First-principles data

formula	space group	system	observed	method	remark	result
HfNiZn$_2$	F-43m, no. 216	-	-	LDA	without LO-TO splitting	maximum zone-center phonon frequency (no LO-TO splitting) 214 cm^-1
FeRuIr$_6$	Cmmm, no. 65	-	-	GGA-PBEsol	not the ground state	bulk modulus B$_0$ 336 GPa
CuScTe2	R3m	-	-	HSE	-	calculated smallest direct gap 1.752 eV; directional harmonic mean hole mass ⟨1/m$_h$*⟩⁻¹ 0.468 m0
ZnAl4Si	I41/amd	-	-	r²SCAN	-	mean atomic volume 17.7 Å^3/atom
Cu$_3$PTe$_4$	P-43m, no. 215	-	-	GGA-PBEsol	-	softest optical mode frequency at q = 0 (negative if unstable) 49.25 cm^-1
PbHg4Se2Te3	I-4m2	-	-	HSE	-	electron effective mass 0.11 m0
Na$_2$SrPbI$_6$	R3, no. 146	-	-	GGA-PBEsol	-	formation energy per atom -1.37 eV per atom
γ-TeO$_2$	-	ε_[100] = -1.2%, uniaxial	unstrained TeO2 (P212121): volume 15.23 Å³/atom (diffraction)	GGA-PBEsol	-	mean atomic volume 15.0 Å^3/atom
RhInSn	Ima2, no. 46	-	-	optB88-vdW	doubtful: it includes the strain energy of another functional's geometry	mixing energy relative to RhSn$_2$ and RhIn$_2$ in the I4/mcm structure -1.202 meV/atom
Ba$_2$AgO$_3$	Immm, no. 71	-	-	LDA	-	mean atomic volume 17.3 Å^3/atom
AlPt	P4/mmm, no. 123	-	-	r²SCAN-L	doubtful	Fermi-surface average of v$_F$ 9.620 10⁵ m/s
AgGaSTe	I212121	-	-	LDA	-	calculated band-gap energy 0.50 eV